formula, symmetry, case, theory, remark, result, lab value
zinc blende TaC, -, -, r2SCAN, -, D(E) averaged from about 0.2 eV below to about 0.2 eV above E_F 0.320 states/eV per atom; average v_F 7.598 10⁵ m/s, -
SbBN2, Pmmn, -, rev-vdW-DF2, -, density 5.692 g/cm³; mean nearest-neighbor separation 1.637 angstrom; cell parameter a 2.712 angstrom; unit cell dimension b 4.784 angstrom; unit cell dimension c 7.221 angstrom; mean distance d_avg of the 3 nearest atoms from the Sb site 2.308 angstrom, -
ordered GaAs0.4Sb0.6, R3m, (0001) plane strained biaxially by -2%, PBEsol, -, lattice strain perpendicular to the (0001) planes 0.990 %, -
Si2GeO6, C222, (010) plane strained biaxially by -2%, LDA, -, conduction-band effective mass 0.55 m_0, -
cubic double perovskite Sr2CrReO6, -, (110) plane strained biaxially by +1.2%, PBEsol, doubtful, D(E) averaged from about 0.2 eV below to about 0.2 eV above E_F 0.539 states/eV per atom; strain energy 2.989 meV atom⁻¹; mean in-plane stress (negative in compression) 3.766 GPa, -
NiAs-type MnSe, -, (0001) plane strained biaxially by +3%, PBE, -, maximum atom-resolved spin moment 3.989 μ_B; strain energy 10.35 meV atom⁻¹; mean in-plane stress (negative in compression) 3.123 GPa, -
Ge2NI, Pmn2_1, -, rev-vdW-DF2, -, conduction-band effective mass 0.55 m_0, -
BAlPSb, Pmm2, -, PET-MAD-S 1.6 (machine-learned potential), -, formation enthalpy 0.02 eV per atom, -
ZrTi3S4Se4, P3m1, -, rev-vdW-DF2, -, D(E) averaged from about 0.4 eV below to about 0.4 eV above E_F 0.280 states/eV per atom, -
In3Ga3Al2N8, Cm, -3% biaxial strain in the (100) plane, PBE, -, conduction-band effective mass 0.12 m_0, -
rhombohedral GeTe, -, -, SCAN, -, V/N 26.3 A^3/atom, GeTe (Fm-3m): volume 27.16 Å³/atom (diffraction)
NiAlF5, C2/m, "+1.6% biaxial strain parallel to (001), zero out-of-plane strain", PBEsol, -, net magnetic moment μ 0.00 μ_B/atom, -